Simulation summary

trigonal Te [P3221]; DFT (LDA); average volume per atom: 32.1 A^3/atom; vs expt.: volume 33.77 Å³/atom (diffraction)
Al3B5N8 [P3m1], at 0.5 GPa; PBE+D3(BJ); average volume per atom: 9.6 A^3/atom
Pd8GeSi7 [Pm]; PET-OMat-S (machine-learned potential); average volume per atom: 15.3 A^3/atom
delafossite CuAlO2 [R-3m]; DFT-PBEsol; average volume per atom: 9.9 A^3/atom; vs expt.: volume 10.04 Å³/atom (diffraction)
NbSeF2 [P4/mmm]; DFT-PBEsol; average volume per atom: 20.2 A^3/atom
ordered SnS0.5Se1.5 [P2/m]; PBE+D3(BJ); average volume per atom: 24.8 A^3/atom
HfNbTi2O8 [Cmm2], +2% uniaxial strain along [100]; MACE-MPA-0 (machine-learned potential); average volume per atom: 11.9 A^3/atom
TiO2 [P3221]; DFT-PBEsol; average volume per atom: 19.7 A^3/atom; vs expt.: TiO2 (P42/mnm): volume 10.38 Å³/atom (diffraction)
ScBiTi2O6 [P4/mmm]; DFT-PBEsol; average volume per atom: 11.6 A^3/atom
MgMn2F10 [C2]; PBE+U; average volume per atom: 13.4 A^3/atom
In2GaSb3 [I-4m2]; DFT (LDA); average volume per atom: 31.7 A^3/atom
rocksalt LaAs [Fm-3m]; PET-MAD-S 1.6 (machine-learned potential); average volume per atom: 29.1 A^3/atom; vs expt.: volume 28.72 Å³/atom (diffraction)
MoRh [P4/mmm]; DFT-PBEsol; average volume per atom: 14.3 A^3/atom
SnSi2 [P3m1]; PW91; average volume per atom: 25.2 A^3/atom
RbOs2O6 [Fd-3m]; DFT-PBEsol; average volume per atom: 14.2 A^3/atom; vs expt.: volume 14.34 Å³/atom (2 K, diffraction)
Cu2GaAlTe4 [I-4], -0.5% biaxial strain parallel to (001); PET-OMat-S (machine-learned potential); average volume per atom: 28.0 A^3/atom
BaCaTi2O6 [Amm2]; DFT-PBEsol; average volume per atom: 12.5 A^3/atom
Mg5Se2Te3 [C2/m]; PET-OMAD-S (machine-learned potential); average volume per atom: 23.5 A^3/atom
Cr2SiO4 [Fddd]; SevenNet-l3i5 (machine-learned potential); average volume per atom: 11.6 A^3/atom; vs expt.: volume 10.89 Å³/atom (diffraction)
MoVSe4 [P-6m2]; rev-vdW-DF2; average volume per atom: 20.3 A^3/atom
Mg3ZnCd2S3Se3 [Cm]; PET-MAD-S 1.6 (machine-learned potential); average volume per atom: 24.6 A^3/atom
Nb2CN [P4/mmm]; DFT-PBE; average volume per atom: 11.0 A^3/atom
AgCuAu2Sn2 [Immm], -1.5% [001] uniaxial strain; PBE+D3(BJ); average volume per atom: 19.2 A^3/atom
antifluorite Mg2Pb, +0.75% biaxial strain parallel to (001); DFT-PBEsol; average volume per atom: 27.3 A^3/atom; vs expt.: unstrained Mg2Pb (Fm-3m): volume 26.38 Å³/atom (293 K, diffraction)